Calculated properties

PBE gives a neutral In vacancy in In2MnFeO6 (P-6m2) (30-atom cell) a density of states within about 0.4 eV of the Fermi level of 0.249 states/eV per atom, a net spin moment of the cell of 21.49 μB and a largest spin moment on one atom of 3.334 μB.

PBE gives a (110)-oriented film of TaNbTc₂ (about 9 Å thick, with Ti for the outermost Ta) a work function of 4.44 eV.

LDA gives a (010)-oriented surface of orthorhombic Sc₂InY₂N₅ (Immm, orthorhombic) (4.7 Å film) an electron affinity of 2.99 eV.

LDA+SOC predicts that an atomically thin sheet of monoclinic ZrSe₃ (P2₁/m, monoclinic) (1 layer) has an electron affinity of 5.02 eV.

optB88-vdW gives zinc-blende SiGe (F-43m) a volume of 22.2 Å³/atom.

LDA predicts that the (11-20) surface of Nb2C (P-3m1) (12.5 Å film) has a work function of 3.69 eV.

In experiments on MgZnO2 (alloy, P63mc), the band gap is 4.5 eV (film). HSE06 predicts that tetragonal MgZnO₂ (P4/mmm, tetragonal) has a calculated band gap of 3.22 eV.

SevenNet-0 (machine-learned potential) gives a neutral vacancy on the titanium sublattice in rhombohedral Ti₂CN (R3̄m, rhombohedral) (28-atom cell, from the pure elements) a defect formation energy of 5.28 eV.

MACE-MPA-0 (machine-learned potential) predicts that KLi3PbO4 (P-1) has an energy of formation of -1.66 eV/atom.

LDA gives a neutral vacancy on the chlorine sublattice in trigonal Zn₂NCl (P3m1, trigonal) (under +2% of biaxial strain in the (0001) plane (on the ordered crystal's own axes), 36-atom cell, from the pure elements) (remark: doubtful: it includes the strain energy of another functional's geometry) a defect formation energy of 3.27 eV.

r2SCAN predicts that the (010) surface of LaTaO4 (C2/c) (5.7 Å film) has a surface energy of 1.13 J/m2.

PBE gives trigonal Mg₃Cd₃Te₅S (P31m, trigonal) a density of 4.502 g/cm³, a mean distance to the nearest neighbour of 2.709 Å, a lattice constant a of 7.877 Å, a lattice constant c of 7.414 Å, a mean distance from S to its 4 nearest neighbours of 2.532 Å and a mean distance from Te to its 4 nearest neighbours of 2.842 Å.

SevenNet-0 (machine-learned potential) predicts that AlGa2P3O12 (C2) has a bulk modulus of 33 GPa.

PBEsol predicts that Al2GaP2As (P3m1) has a calculated smallest direct gap of 1.506 eV.

PBE predicts that a (311)-oriented film of Au (about 9 Å thick, with Ag for the outermost Au) has a calculated band gap of 0.00 eV.

PBE predicts that a (0001)-oriented surface of hexagonal Mn₃Ge (P6₃/mmc, hexagonal) (6.3 Å film) has a work function of 4.51 eV.

PBE gives a (101̄0)-oriented surface of trigonal Hf₂CN (P3̄m1, trigonal) (11.0 Å film) (remark: doubtful: it includes the strain energy of another functional's geometry) a surface energy of 2.49 J/m2.

PBEsol gives triclinic HgZnSnSe₃S (P1, triclinic) an energy of formation of -0.40 eV/atom.

optB88-vdW gives monoclinic Zn₄Se₂STe (Pm, monoclinic) a hole mass (harmonic mean over directions) of 0.226 m_e and an energy of mixing from Zn4Se3Te and Zn4S3Te in the Amm2 structure of 3.400 meV/atom.

MACE-MPA-0 (machine-learned potential) gives a (112̄0)-oriented surface of rhombohedral Al₂CS (R3m, rhombohedral) (6.9 Å film) a surface energy of 1.12 J/m2.

PBEsol predicts that NaKCl2 (P4/mmm) has an elastic constant C44 of 7.94 GPa, a Poisson's ratio (Hill average) of 0.271, a longitudinal speed of sound in a polycrystal of 4.257 km/s, a transverse speed of sound in a polycrystal of 2.387 km/s and an elastic Debye temperature of 265.3 K.

HSE06@PBE predicts that a (010)-oriented surface of orthorhombic Al₃P₂As (Imm2, orthorhombic) (17.6 Å film) has an ionization energy of 5.94 eV.

Measurements on Bi (rhombohedral, R-3m) find a work function of 4.34 eV. PBE gives a (112̄0)-oriented surface of rhombohedral Bi (9.2 Å film) a work function of 4.03 eV.

RPBE gives a neutral vacancy on the aluminum sublattice in rhombohedral Sc₃Al₂N₅ (R3̄m, rhombohedral) (40-atom cell) (remark: doubtful: the moment doesn't fit the electron count, so bands are partly filled on this k-mesh) a net spin moment of the cell of 1.396 μB and a largest spin moment on one atom of 0.162 μB.

PBE predicts that a bismuth substitutional on molybdenum in a sheet of MoSSe (1 in 12) has a calculated widest gap near the Fermi level of 0.487 eV and a calculated gap between filled and empty levels of 0.000 eV.

PW91 gives the (100) surface of RbAuS (Cmcm) (6.6 Å film) an ionization energy of 4.42 eV.

PBE+D3(BJ) predicts that an atomically thin sheet of monoclinic HfTaSe₄ (P2/m, monoclinic) (1 layer) has a work function of 4.77 eV.

PBE predicts that a (100)-oriented film of In₆Al (about 12 Å thick, with Cd for the outermost In) has a work function of 3.88 eV.

r2SCAN+D3(BJ) predicts that an atomically thin sheet of monoclinic In₄TeSeS₂ (Pm, monoclinic) (1 layer) (remark: doubtful) has an ionization energy of 6.05 eV.

PBE predicts that monoclinic Al₅InAs₅P (Cm, monoclinic) (remark: doubtful: it includes the strain energy of another functional's geometry) has an energy of formation of -0.47 eV/atom.

LDA gives a sheet of WTiTe2Se2 a density of states within about 0.4 eV of the Fermi level of 0.612 states/eV per atom.

In experiments on B4C (R-3m), the formation enthalpy is -71.1 kJ/mol (298.15 K). MACE-MPA-0 (machine-learned potential) gives B4C (Cm) an energy of formation of -0.07 eV/atom.